{"compound": "zinc(II) oxide", "method": "PBEsol on HSE06 bands + SOC", "electron mobility (directional average, 300 K) [cm² V⁻¹ s⁻¹]": 355.6, "μe in the basal plane at 300 K [cm² V⁻¹ s⁻¹]": 384.8, "electron mobility parallel to c at 300 K [cm² V⁻¹ s⁻¹]": 297.2, "mean μe in the strained plane at 300 K [cm² V⁻¹ s⁻¹]": 341.0, "μn (300 K, normal to strain plane) [cm² V⁻¹ s⁻¹]": 384.8, "measured": "electron mobility = 200 cm²/(V s) (zincite, lattice mobility), electron mobility = 150 cm²/(V s) (hexagonal, single crystal, 9.3e+16 carriers per cm³, in the basal plane, Hall mobility, hydrothermal, n-type), electron mobility = 170 cm²/(V s) (wurtzite, single crystal, along c, 300 K, Hall mobility)"}
{"compound": "Al₃NAs₂", "space_group": "I4̄m2", "system": "-0.75% uniaxial strain along [110]", "method": "PBEsol on HSE06 bands + SOC", "electron mobility (directional average, 300 K) [cm² V⁻¹ s⁻¹]": 1460, "μe along the stress axis at 300 K [cm² V⁻¹ s⁻¹]": 1219, "average electron mobility perpendicular to the stress at 300 K [cm² V⁻¹ s⁻¹]": 1581, "orientation-averaged mobility of holes at 300 K [cm² V⁻¹ s⁻¹]": 246.6, "μp (∥ stress, 300 K) [cm² V⁻¹ s⁻¹]": 332.5, "mean transverse hole mobility μh (⊥ loading axis, T = 300 K) [cm² V⁻¹ s⁻¹]": 203.6}
{"compound": "GaAl2N3", "space_group": "P-3m1", "system": "at 8 GPa", "method": "PBEsol on HSE06 bands + SOC", "electron mobility (directional average, 300 K) [cm² V⁻¹ s⁻¹]": 559.4, "μe in the basal plane at 300 K [cm² V⁻¹ s⁻¹]": 541.6, "electron mobility parallel to c at 300 K [cm² V⁻¹ s⁻¹]": 594.9, "orientation-averaged mobility of holes at 300 K [cm² V⁻¹ s⁻¹]": 34.82, "300 K ab-plane hole mobility μh [cm² V⁻¹ s⁻¹]": 36.54, "c-axis hole mobility at 300 K [cm² V⁻¹ s⁻¹]": 31.39}
{"compound": "AlIn₂P₂As", "space_group": "P3m1", "method": "PBEsol on HSE06 bands + SOC", "electron mobility (directional average, 300 K) [cm² V⁻¹ s⁻¹]": 3111, "μe in the basal plane at 300 K [cm² V⁻¹ s⁻¹]": 3187, "electron mobility parallel to c at 300 K [cm² V⁻¹ s⁻¹]": 2958, "mean μe in the strained plane at 300 K [cm² V⁻¹ s⁻¹]": 3187, "μn (300 K, normal to strain plane) [cm² V⁻¹ s⁻¹]": 2958, "orientation-averaged mobility of holes at 300 K [cm² V⁻¹ s⁻¹]": 185.7}
{"compound": "Al₃GaN₄", "space_group": "R3̄m", "method": "PBEsol on HSE06 bands + SOC", "electron mobility (directional average, 300 K) [cm² V⁻¹ s⁻¹]": 464.6, "μe in the basal plane at 300 K [cm² V⁻¹ s⁻¹]": 469.3, "electron mobility parallel to c at 300 K [cm² V⁻¹ s⁻¹]": 455.2, "mean μe in the strained plane at 300 K [cm² V⁻¹ s⁻¹]": 469.3, "μn (300 K, normal to strain plane) [cm² V⁻¹ s⁻¹]": 455.2, "measured": "Al0.75Ga0.25N (alloy, P63mc): electron mobility = 21.1 cm²/(V s) (film, 9.5e+18 carriers per cm³, n-type, Si-doped), electron mobility = 26 cm²/(V s) (film, doped, 5.6e+18 carriers per cm³, 295 K, Hall mobility, Hall effect)"}
{"compound": "rutile stannic oxide", "space_group": "P4₂/mnm", "system": "+3% shear strain between [100] and [001]", "method": "PBEsol on HSE06 bands + SOC", "electron mobility (directional average, 300 K) [cm² V⁻¹ s⁻¹]": 373.7, "measured": "unstrained SnO2 (cassiterite, P42/mnm): electron mobility = 255 cm²/(V s) (lattice mobility)"}
{"compound": "InScN₂", "space_group": "C2/m", "method": "PBEsol on HSE06 bands + SOC", "electron mobility (directional average, 300 K) [cm² V⁻¹ s⁻¹]": 246.0, "μe along the stress axis at 300 K [cm² V⁻¹ s⁻¹]": 171.7, "average electron mobility perpendicular to the stress at 300 K [cm² V⁻¹ s⁻¹]": 283.1}
{"compound": "AlGaPAs", "space_group": "R3m", "system": "-1% uniaxial strain along [0001]", "method": "PBEsol on HSE06 bands + SOC", "electron mobility (directional average, 300 K) [cm² V⁻¹ s⁻¹]": 719.5, "μe along the stress axis at 300 K [cm² V⁻¹ s⁻¹]": 521.8, "average electron mobility perpendicular to the stress at 300 K [cm² V⁻¹ s⁻¹]": 818.4, "orientation-averaged mobility of holes at 300 K [cm² V⁻¹ s⁻¹]": 222.6, "μp (∥ stress, 300 K) [cm² V⁻¹ s⁻¹]": 335.8, "mean transverse hole mobility μh (⊥ loading axis, T = 300 K) [cm² V⁻¹ s⁻¹]": 166.0}
{"compound": "MoWS₄", "space_group": "P6̄m2", "system": "+3% biaxial strain in the (0001) plane", "method": "PBEsol on HSE06 bands + SOC", "electron mobility (directional average, 300 K) [cm² V⁻¹ s⁻¹]": 305.5, "mean μe in the strained plane at 300 K [cm² V⁻¹ s⁻¹]": 458.2, "μn (300 K, normal to strain plane) [cm² V⁻¹ s⁻¹]": 0.011, "orientation-averaged mobility of holes at 300 K [cm² V⁻¹ s⁻¹]": 1019, "average hole mobility in the strained plane at 300 K [cm² V⁻¹ s⁻¹]": 1282, "mobility of holes along the normal to the strained plane at T = 300 K [cm² V⁻¹ s⁻¹]": 494.8}
{"compound": "AlGaB₂N₄", "space_group": "Pm", "method": "PBEsol on HSE06 bands + SOC", "electron mobility (directional average, 300 K) [cm² V⁻¹ s⁻¹]": 52.09, "mean μe in the strained plane at 300 K [cm² V⁻¹ s⁻¹]": 63.15, "μn (300 K, normal to strain plane) [cm² V⁻¹ s⁻¹]": 29.96, "orientation-averaged mobility of holes at 300 K [cm² V⁻¹ s⁻¹]": 105.8, "average hole mobility in the strained plane at 300 K [cm² V⁻¹ s⁻¹]": 40.81, "mobility of holes along the normal to the strained plane at T = 300 K [cm² V⁻¹ s⁻¹]": 235.8}
{"compound": "Mg2ZnN2", "space_group": "I4/mmm", "system": "-3.6% biaxial strain in the (100) plane", "method": "PBEsol on HSE06 bands + SOC", "electron mobility (directional average, 300 K) [cm² V⁻¹ s⁻¹]": 287.6, "mean μe in the strained plane at 300 K [cm² V⁻¹ s⁻¹]": 257.8, "μn (300 K, normal to strain plane) [cm² V⁻¹ s⁻¹]": 347.1, "orientation-averaged mobility of holes at 300 K [cm² V⁻¹ s⁻¹]": 53.09, "average hole mobility in the strained plane at 300 K [cm² V⁻¹ s⁻¹]": 78.06, "mobility of holes along the normal to the strained plane at T = 300 K [cm² V⁻¹ s⁻¹]": 3.176}
{"compound": "zinc-blende aluminium phosphide", "system": "+1% biaxial strain in the (110) plane", "method": "PBEsol on HSE06 bands + SOC", "electron mobility (directional average, 300 K) [cm² V⁻¹ s⁻¹]": 525.8, "mean μe in the strained plane at 300 K [cm² V⁻¹ s⁻¹]": 554.6, "μn (300 K, normal to strain plane) [cm² V⁻¹ s⁻¹]": 468.3, "orientation-averaged mobility of holes at 300 K [cm² V⁻¹ s⁻¹]": 188.2, "average hole mobility in the strained plane at 300 K [cm² V⁻¹ s⁻¹]": 87.15, "mobility of holes along the normal to the strained plane at T = 300 K [cm² V⁻¹ s⁻¹]": 390.4, "measured": "unstrained AlP (F-43m): electron mobility = 80 cm²/(V s) (295 K, Hall mobility)"}
{"compound": "Ge₂Si", "space_group": "I4̄m2", "system": "+3% shear strain between [001] and [110]", "method": "PBEsol on HSE06 bands + SOC", "remark": "doubtful", "electron mobility (directional average, 300 K) [cm² V⁻¹ s⁻¹]": 537.6}
{"compound": "GaScN₂", "space_group": "Pmc2₁", "method": "PBEsol on HSE06 bands + SOC", "electron mobility (directional average, 300 K) [cm² V⁻¹ s⁻¹]": 305.3}
{"compound": "CaBePH", "space_group": "P3m1", "method": "PBEsol on HSE06 bands + SOC", "electron mobility (directional average, 300 K) [cm² V⁻¹ s⁻¹]": 93.19, "μe in the basal plane at 300 K [cm² V⁻¹ s⁻¹]": 106.7, "electron mobility parallel to c at 300 K [cm² V⁻¹ s⁻¹]": 66.12, "orientation-averaged mobility of holes at 300 K [cm² V⁻¹ s⁻¹]": 161.9, "300 K ab-plane hole mobility μh [cm² V⁻¹ s⁻¹]": 173.8, "c-axis hole mobility at 300 K [cm² V⁻¹ s⁻¹]": 138.1}
{"compound": "YLiSe₂", "space_group": "I4₁/amd", "method": "PBEsol on HSE06 bands + SOC", "electron mobility (directional average, 300 K) [cm² V⁻¹ s⁻¹]": 56.21, "μe in the basal plane at 300 K [cm² V⁻¹ s⁻¹]": 71.61, "electron mobility parallel to c at 300 K [cm² V⁻¹ s⁻¹]": 25.41, "orientation-averaged mobility of holes at 300 K [cm² V⁻¹ s⁻¹]": 42.12, "300 K ab-plane hole mobility μh [cm² V⁻¹ s⁻¹]": 38.04, "c-axis hole mobility at 300 K [cm² V⁻¹ s⁻¹]": 50.27}
{"compound": "AlGaNP", "space_group": "Pmc2₁", "system": "at 9 GPa", "method": "PBEsol on HSE06 bands + SOC", "electron mobility (directional average, 300 K) [cm² V⁻¹ s⁻¹]": 727.9, "orientation-averaged mobility of holes at 300 K [cm² V⁻¹ s⁻¹]": 108.9}
{"compound": "Ga₃InN₄", "space_group": "P4̄m2", "system": "+0.75% uniaxial strain along [100]", "method": "PBEsol on HSE06 bands + SOC", "electron mobility (directional average, 300 K) [cm² V⁻¹ s⁻¹]": 1888, "μe along the stress axis at 300 K [cm² V⁻¹ s⁻¹]": 1891, "average electron mobility perpendicular to the stress at 300 K [cm² V⁻¹ s⁻¹]": 1886, "orientation-averaged mobility of holes at 300 K [cm² V⁻¹ s⁻¹]": 75.59, "μp (∥ stress, 300 K) [cm² V⁻¹ s⁻¹]": 35.29, "mean transverse hole mobility μh (⊥ loading axis, T = 300 K) [cm² V⁻¹ s⁻¹]": 95.74}
{"compound": "RhNaSe₂", "space_group": "R3̄m", "method": "PBEsol on HSE06 bands + SOC", "electron mobility (directional average, 300 K) [cm² V⁻¹ s⁻¹]": 249.8, "μe in the basal plane at 300 K [cm² V⁻¹ s⁻¹]": 288.4, "electron mobility parallel to c at 300 K [cm² V⁻¹ s⁻¹]": 172.8}
{"compound": "zinc-blende GaAs", "space_group": "F-43m", "system": "-1% biaxial strain in the (110) plane", "method": "PBEsol on HSE06 bands + SOC", "electron mobility (directional average, 300 K) [cm² V⁻¹ s⁻¹]": 8866, "mean μe in the strained plane at 300 K [cm² V⁻¹ s⁻¹]": 8870, "μn (300 K, normal to strain plane) [cm² V⁻¹ s⁻¹]": 8857, "orientation-averaged mobility of holes at 300 K [cm² V⁻¹ s⁻¹]": 606.3, "average hole mobility in the strained plane at 300 K [cm² V⁻¹ s⁻¹]": 766.1, "mobility of holes along the normal to the strained plane at T = 300 K [cm² V⁻¹ s⁻¹]": 286.5, "measured": "unstrained GaAs (F-43m): hole mobility = 400 cm²/(V s) (300 K, handbook's upper value for pure samples); unstrained GaAs (cubic, F-43m): electron mobility = 8500 cm²/(V s) (300 K)"}
{"compound": "AlInSb₂", "space_group": "I4̄2d", "method": "PBEsol on HSE06 bands + SOC", "electron mobility (directional average, 300 K) [cm² V⁻¹ s⁻¹]": 9791, "μe in the basal plane at 300 K [cm² V⁻¹ s⁻¹]": 9841, "electron mobility parallel to c at 300 K [cm² V⁻¹ s⁻¹]": 9690, "orientation-averaged mobility of holes at 300 K [cm² V⁻¹ s⁻¹]": 433.4, "300 K ab-plane hole mobility μh [cm² V⁻¹ s⁻¹]": 428.1, "c-axis hole mobility at 300 K [cm² V⁻¹ s⁻¹]": 444.0, "measured": "Al0.5In0.5Sb (alloy, F-43m): hole mobility = 80 cm²/(V s) (298 K); In0.5Al0.5Sb (alloy, F-43m): hole mobility = 80 cm²/(V s) (298 K, p-type)"}
{"compound": "SrSiO3", "space_group": "Pm-3m", "system": "+1.5% uniaxial strain along [110]", "method": "PBEsol on HSE06 bands + SOC", "electron mobility (directional average, 300 K) [cm² V⁻¹ s⁻¹]": 333.3, "μe along the stress axis at 300 K [cm² V⁻¹ s⁻¹]": 344.3, "average electron mobility perpendicular to the stress at 300 K [cm² V⁻¹ s⁻¹]": 327.8}
{"compound": "B1 cadmium(II) sulfide", "system": "+0.5% uniaxial strain along [110]", "method": "PBEsol on HSE06 bands + SOC", "remark": "doubtful: the k-mesh, or the interpolation on it, may be too coarse", "electron mobility (directional average, 300 K) [cm² V⁻¹ s⁻¹]": 194.6, "μe along the stress axis at 300 K [cm² V⁻¹ s⁻¹]": 201.9, "average electron mobility perpendicular to the stress at 300 K [cm² V⁻¹ s⁻¹]": 191.0, "measured": "unstrained CdS (hexagonal, P63mc): electron mobility = 350 cm²/(V s) (300 K)"}
{"compound": "MgGeN2", "space_group": "R3m", "system": "+2% biaxial strain in the (10-10) plane", "method": "PBEsol on HSE06 bands + SOC", "electron mobility (directional average, 300 K) [cm² V⁻¹ s⁻¹]": 786.5, "mean μe in the strained plane at 300 K [cm² V⁻¹ s⁻¹]": 755.7, "μn (300 K, normal to strain plane) [cm² V⁻¹ s⁻¹]": 847.9, "orientation-averaged mobility of holes at 300 K [cm² V⁻¹ s⁻¹]": 16.35, "average hole mobility in the strained plane at 300 K [cm² V⁻¹ s⁻¹]": 4.757, "mobility of holes along the normal to the strained plane at T = 300 K [cm² V⁻¹ s⁻¹]": 39.55}
{"compound": "InAlN2", "space_group": "P3m1", "system": "at 5 GPa", "method": "PBEsol on HSE06 bands + SOC", "electron mobility (directional average, 300 K) [cm² V⁻¹ s⁻¹]": 875.2, "μe in the basal plane at 300 K [cm² V⁻¹ s⁻¹]": 851.1, "electron mobility parallel to c at 300 K [cm² V⁻¹ s⁻¹]": 923.3, "orientation-averaged mobility of holes at 300 K [cm² V⁻¹ s⁻¹]": 37.55, "300 K ab-plane hole mobility μh [cm² V⁻¹ s⁻¹]": 48.00, "c-axis hole mobility at 300 K [cm² V⁻¹ s⁻¹]": 16.64}
{"compound": "InBN₂", "space_group": "P4̄m2", "system": "at 4.5 GPa", "method": "PBEsol on HSE06 bands + SOC", "electron mobility (directional average, 300 K) [cm² V⁻¹ s⁻¹]": 685.7, "μe in the basal plane at 300 K [cm² V⁻¹ s⁻¹]": 693.4, "electron mobility parallel to c at 300 K [cm² V⁻¹ s⁻¹]": 670.4, "orientation-averaged mobility of holes at 300 K [cm² V⁻¹ s⁻¹]": 86.92, "300 K ab-plane hole mobility μh [cm² V⁻¹ s⁻¹]": 88.15, "c-axis hole mobility at 300 K [cm² V⁻¹ s⁻¹]": 84.46}
{"compound": "rock-salt MgSe", "space_group": "Fm-3m", "system": "-3% uniaxial strain along [111]", "method": "PBEsol on HSE06 bands + SOC", "electron mobility (directional average, 300 K) [cm² V⁻¹ s⁻¹]": 147.6, "μe along the stress axis at 300 K [cm² V⁻¹ s⁻¹]": 136.9, "average electron mobility perpendicular to the stress at 300 K [cm² V⁻¹ s⁻¹]": 152.9, "orientation-averaged mobility of holes at 300 K [cm² V⁻¹ s⁻¹]": 48.29, "μp (∥ stress, 300 K) [cm² V⁻¹ s⁻¹]": 97.89, "mean transverse hole mobility μh (⊥ loading axis, T = 300 K) [cm² V⁻¹ s⁻¹]": 23.48}
{"compound": "GaAlN2", "space_group": "R-3m", "system": "at 4 GPa", "method": "PBEsol on HSE06 bands + SOC", "electron mobility (directional average, 300 K) [cm² V⁻¹ s⁻¹]": 594.0, "μe in the basal plane at 300 K [cm² V⁻¹ s⁻¹]": 564.8, "electron mobility parallel to c at 300 K [cm² V⁻¹ s⁻¹]": 652.5, "orientation-averaged mobility of holes at 300 K [cm² V⁻¹ s⁻¹]": 44.03, "300 K ab-plane hole mobility μh [cm² V⁻¹ s⁻¹]": 42.95, "c-axis hole mobility at 300 K [cm² V⁻¹ s⁻¹]": 46.18, "measured": "Al0.5Ga0.5N (alloy, P63mc): electron mobility = 74 cm²/(V s) (film, 4.4e+18 carriers per cm³, n-type, Si-In co-doped), electron mobility = 33.6 cm²/(V s) (film, doped, 1.4e+18 carriers per cm³, 295 K, Hall mobility, van der Pauw Hall effect); Al0.5Ga0.5N (alloy, wurtzite, P63mc): hole mobility = 2.7 cm²/(V s) (film, 2.2e+17 carriers per cm³, p-type, Mg-doped, on AlN/sapphire template)"}
{"compound": "ZnMgSSe", "space_group": "Pmm2", "system": "+1% biaxial strain in the (001) plane", "method": "PBEsol on HSE06 bands + SOC", "electron mobility (directional average, 300 K) [cm² V⁻¹ s⁻¹]": 329.9, "mean μe in the strained plane at 300 K [cm² V⁻¹ s⁻¹]": 328.8, "μn (300 K, normal to strain plane) [cm² V⁻¹ s⁻¹]": 332.2, "orientation-averaged mobility of holes at 300 K [cm² V⁻¹ s⁻¹]": 27.49, "average hole mobility in the strained plane at 300 K [cm² V⁻¹ s⁻¹]": 30.25, "mobility of holes along the normal to the strained plane at T = 300 K [cm² V⁻¹ s⁻¹]": 21.96}
{"compound": "Ga3BN2P2", "space_group": "P-4m2", "method": "PBEsol on HSE06 bands + SOC", "electron mobility (directional average, 300 K) [cm² V⁻¹ s⁻¹]": 1204, "μe in the basal plane at 300 K [cm² V⁻¹ s⁻¹]": 1127, "electron mobility parallel to c at 300 K [cm² V⁻¹ s⁻¹]": 1358, "orientation-averaged mobility of holes at 300 K [cm² V⁻¹ s⁻¹]": 77.14, "300 K ab-plane hole mobility μh [cm² V⁻¹ s⁻¹]": 109.0, "c-axis hole mobility at 300 K [cm² V⁻¹ s⁻¹]": 13.50}
{"compound": "hexagonal zinc telluride", "space_group": "P6₃mc", "method": "PBEsol on HSE06 bands + SOC", "electron mobility (directional average, 300 K) [cm² V⁻¹ s⁻¹]": 1188, "μe in the basal plane at 300 K [cm² V⁻¹ s⁻¹]": 1112, "electron mobility parallel to c at 300 K [cm² V⁻¹ s⁻¹]": 1340, "mean μe in the strained plane at 300 K [cm² V⁻¹ s⁻¹]": 1112, "μn (300 K, normal to strain plane) [cm² V⁻¹ s⁻¹]": 1340, "orientation-averaged mobility of holes at 300 K [cm² V⁻¹ s⁻¹]": 150.2, "measured": "ZnTe (F-43m): hole mobility = 100 cm²/(V s) (298 K); ZnTe (phase not stated): electron mobility = 340 cm²/(V s) (single crystal, n-type, strongly illuminated), electron mobility = 340 cm²/(V s) (298 K, measured on illuminated samples); ZnTe (zincblende, F-43m): electron mobility = 340 cm²/(V s) (300 K, intrinsic)"}
{"compound": "bct elemental silicon", "space_group": "I4/mmm", "method": "PBEsol on HSE06 bands + SOC", "electron mobility (directional average, 300 K) [cm² V⁻¹ s⁻¹]": 1376, "μe in the basal plane at 300 K [cm² V⁻¹ s⁻¹]": 1629, "electron mobility parallel to c at 300 K [cm² V⁻¹ s⁻¹]": 871.9, "orientation-averaged mobility of holes at 300 K [cm² V⁻¹ s⁻¹]": 808.4, "300 K ab-plane hole mobility μh [cm² V⁻¹ s⁻¹]": 954.2, "c-axis hole mobility at 300 K [cm² V⁻¹ s⁻¹]": 516.8, "measured": "Si (Fd-3m): electron mobility = 1450 cm²/(V s) (bulk), electron mobility = 1500 cm²/(V s) (high purity), hole mobility = 480 cm²/(V s) (approximate), hole mobility = 500 cm²/(V s) (low-field); Si (diamond cubic): hole mobility = 0.048 m²/(V s) (300 K, intrinsic); Si (phase not stated): electron mobility = 1350 cm²/(V s) (300 K, pure, intrinsic)"}